crystal	space group	case	theory	remark	result	experiment
CdSc2Zn	P4/mmm	-	HSE06	-	calculated band gap 0.0 eV	-
iron(III) tantalate	F222	-	HSE06	-	calculated band gap 3.5 eV	-
Ti2RhAl3	P3m1	-	HSE06	without LO-TO splitting	top optical phonon 341 cm⁻¹	-
PdRuSi2	Pmc2_1	-	r2SCAN	-	density 7.830 g/cm³; mean distance to the nearest neighbour 2.409 Å; lattice constant a 3.106 Å; lattice constant b 6.389 Å; lattice constant c 5.635 Å; mean distance from the Ru site to its 10 nearest neighbours 2.637 Å	-
BiIn2SbS4	P2/m	-	PBEsol	-	bulk modulus 47 GPa	-
AlRbS2	C2/c	-	r²SCAN+D4	-	hole mass (harmonic mean over directions) 1.623 m_e	-
WV7	I4/mmm	-	OFR2	-	volume 13 Å³ per atom	-
PtZrBa	P4/nmm	-	optB88-vdW	-	density of states within about 0.2 eV of the Fermi level 0.975 states/eV per atom	-
Fr6H2BrCl3	Cm	-1.5% (100) biaxial strain	r2SCAN	-	calculated smallest direct gap 3.076 eV	-
YInSbAsO8	I-4m2	-	r2SCAN	without LO-TO splitting	top optical phonon 892 cm⁻¹	-
In2Ga2PSbAs2	Pm	-	B3LYP+SOC	-	calculated band gap 0.5 eV	-
monoclinic aluminum niobate	C2/m	-	LDA	-	volume 12 Å³ per atom	-
Al3BN3P	P3m1	-	HSE06	-	calculated smallest direct gap 2.431 eV	-
PtCuTiMg	I-4m2	using the MgTiIrPt cell parameters	HSE06	-	calculated band gap 0.0 eV	-
Al2Au4TiSc	P4/mmm	-	LDA	without LO-TO splitting	top optical phonon 290 cm⁻¹	-
SbTe2Se3	Pm	-	r²SCAN-L	doubtful: the cell and its end members may not have kept one structure	energy of mixing from SbTe5 and SbSe5 in the P2/m structure -38.77 meV/atom	-
Mg6SSe2Te3	Pm	+1.2% (100) biaxial strain	PET-OMAD-S (machine-learned potential)	-	energy relative to the unstrained cell 1.507 meV/atom; mean in-plane stress, positive in tension 0.695 GPa	-
SrAuPtSi2	I-4m2	-	r2SCAN	-	resistivity from phonons at 300 K (in the basal plane) 44.50 μΩ cm; resistivity from phonons at 300 K (along c) 30.07 μΩ cm; electron-phonon coupling constant λ 0.960; electrons' mean free path at 300 K 3.937 nm	-
Cd3SbClI2	Pm	-	PBEsol	doubtful	mean electronic relative permittivity 5.985; long-wavelength refractive index (mean over directions) 2.446	-
wurtzite boron phosphide	-	uniaxial strain ε = +3% along [11-20]	PBEsol	without LO-TO splitting	top optical phonon 796 cm⁻¹	unstrained BP (zinc blende, F-43m): highest zone-centre phonon 794 cm⁻¹ (300 K, Raman scattering)
Ta3ZrB4	Pmm2	-	r2SCAN	-	volume 12 Å³ per atom	-
Cd3PBrI2	Pm	uniaxial strain ε = +1.5% along [010]	HSE06	-	calculated band gap 2.1 eV	-
Li9NTe3	Pm-3m	-	PBEsol	-	density 3.479 g/cm³; mean distance to the nearest neighbour 2.353 Å; lattice constant a 6.030 Å; mean distance from the Te site to its 10 nearest neighbours 2.850 Å	-
KRbSe	Pnma	-	optB88-vdW	doubtful: it includes the strain energy of another functional's geometry	energy of formation -1.2 eV per atom	-